Formula & Symmetry & System & Method & Remark & Result & observed \\
\hline
Bi$_{2}$O$_{6}$Sr & P$\bar{3}$1m & +2% uniaxial strain along [11-20] & r2SCAN & - & calculated E$_{g}$^dir 1.838 eV & - \\
Co$_{2}$Ge$_{2}$La & I4/mmm & - & HSE06 & - & DOS near E$_{F}$ (about ±0.2 eV) 0.264 states/eV per atom & - \\
As$_{2}$NiPdY$_{2}$ & Pmc2$_{1}$ & +0.8% uniaxial strain along [010] & r2SCAN & - & longest center-to-vertex distance in the Ni coordination polyhedron 2.335 angstrom; avg. transverse strain ε$_{T}$ -0.323 % & - \\
Al$_{2}$As$_{5}$In$_{2}$Sc & R3m & - & PBEsol & - & calculated VBM–CBM gap 0.42 eV & - \\
CuSiY & P4/nmm & - & AM05 & - & cell volume per atom 17.8 Å³/atom & CuSiY (P63/mmc): volume = 18.49 Å³/atom (diffraction) \\
C16H10CdN4O2 & P-1 & - & LDA & - & calculated VBM–CBM gap 2.36 eV & - \\
MnNi$_{4}$Pt$_{3}$ & P4/mmm & - & PET-OMat-S (machine-learned potential) & not the ground state; without LO-TO splitting & maximum zone-center phonon frequency (no LO-TO splitting) 254 cm⁻¹ & - \\
C$_{4}$H$_{5}$BrN$_{2}$O & P$\bar{1}$ & at 1 GPa & r²SCAN+D3(BJ) & - & density ρ 2.236 g/cm3; average nearest-neighbor distance ⟨d$_{NN}$⟩ 1.226 angstrom; minimum distance from H to its nearest neighbors 1.007 angstrom; longest center-to-vertex distance in the H coordination polyhedron 1.092 angstrom; volume change -7.061 % & - \\
Al$_{6}$As$_{5}$BP$_{2}$ & Imm2 & - & r2SCAN & - & density ρ 3.472 g/cm3; average nearest-neighbor distance ⟨d$_{NN}$⟩ 2.367 angstrom; unit-cell parameter a 3.861 angstrom; b-axis lattice constant 3.870 angstrom; lattice parameter c 39.00 angstrom; avg. NN distance at the B site (4 neighbors) 2.219 angstrom & - \\
RuScZn$_{5}$ & P4/mmm & - & vdW-DF2 & - & formation energy per atom -0.19 eV per atom & - \\
InTe & - & freestanding sheet & revTPSS & - & E$_{vac}$ − E$_{CBM}$ 3.77 eV & - \\
BaCaBiBr & R-3m & - & r2SCAN & - & hole effective mass (harmonic mean over directions) 1.518 m₀ & - \\
RuCoCu2Al6 & P3m1 & - & PBEsol & - & cell volume per atom 14.5 Å³/atom & - \\
Pt4GeTe5 & R-3m & -2.4% biaxial strain in the (11-20) plane & PET-OMat-S (machine-learned potential) & - & energy difference ΔE with respect to the unstrained lattice 11.61 meV/atom; average in-plane stress (tensile positive) -3.514 GPa & - \\
Ta2Ni2AlIn & P-4m2 & - & HSE06 & - & second-order elastic constant C$_{33}$ 304.8 GPa; second-order elastic constant C$_{44}$ 86.94 GPa; ν (Hill average) 0.265; isotropic aggregate V$_{P}$ 5.311 km/s; v$_{t}$ (polycrystal) 3.003 km/s; Debye temperature from elastic wave velocities 390.4 K & - \\
CoOTe & P4/nmm & - & PET-OMat-S (machine-learned potential) & doubtful: it relaxed to a cell whose proportions differ from the given one's by over 8% & cell volume per atom 20.1 Å³/atom & - \\
As$_{7}$B$_{6}$In & R3 & - & r2SCAN & - & electron effective mass 0.33 m₀ & - \\
LaMnIn5 & P4/mmm & +1% biaxial strain in the (100) plane & PET-OMat-S (machine-learned potential) & - & energy difference ΔE with respect to the unstrained lattice 1.655 meV/atom; average in-plane stress (tensile positive) 1.011 GPa & - \\
HgSSi & P3m1 & - & r²SCAN+rVV10 & doubtful: two programs disagree under rev-vdW-DF2 & lattice parameter c 7.444 angstrom & - \\
CrMn$_{3}$Ni$_{2}$ & Amm2 & - & MEAM (force field) & - & cell volume per atom 11.9 Å³/atom & - \\
SSe$_{5}$SnZr$_{2}$ & Cm & - & r²SCAN+D3(BJ) & - & avg. NN distance at the Zr site (6 neighbors) 2.679 angstrom & - \\
Co$_{2}$Fe$_{5}$Pd & I$\bar{4}$m2 & +1.5% biaxial strain in the (001) plane & PBEsol & - & cell volume per atom 11.8 Å³/atom & - \\
As$_{2}$Se$_{5}$Sn$_{2}$ & P$\bar{3}$m1 & P-3m1 order with 29% unlike pairs & r²SCAN+rVV10 & - & unit-cell parameter a 3.959 angstrom; lattice parameter c 16.30 angstrom; density ρ 5.868 g/cm3; average nearest-neighbor distance ⟨d$_{NN}$⟩ 2.792 angstrom & - \\
Ag$_{3}$ClI$_{2}$ & Imm2 & - & N12-SX & - & calculated VBM–CBM gap 2.25 eV & - \\
GeSb$_{4}$Se$_{7}$ & P$\bar{3}$m1 & - & r²SCAN+rVV10 & - & second-order elastic constant C$_{33}$ 42.61 GPa; second-order elastic constant C$_{44}$ 22.04 GPa; ν (Hill average) 0.238 & - \\
Nb4Co3PtSi8 & I-42m & - & PBEsol & - & cell volume per atom 13.9 Å³/atom & - \\
CoFeNi$_{5}$Pd$_{4}$ & Cm & - & EAM (force field) & - & cell volume per atom 12.6 Å³/atom & - \\
N & P4$_{2}$/mnm & - & LDA & doubtful & hole effective mass (harmonic mean over directions) 5.100 m₀ & - \\
P & R$\bar{3}$m & +2.4% uniaxial strain along [0001] & vdW-DF2 & - & calculated VBM–CBM gap 2.67 eV & unstrained P (black phosphorus (orthorhombic), Cmce): band gap = 0.33 eV (4.4 K, scanning tunneling spectroscopy) \\
Cu$_{3}$O$_{4}$Sn & Pc & - & optPBE-vdW & - & calculated VBM–CBM gap 0.00 eV & - \\
Cr$_{2}$IrRhZr$_{4}$ & P4/mmm & - & PBEsol+SOC & - & calculated VBM–CBM gap 0.00 eV & - \\
Cr$_{5}$Mo & Cmmm & - & LDA & - & cell volume per atom 11.6 Å³/atom & - \\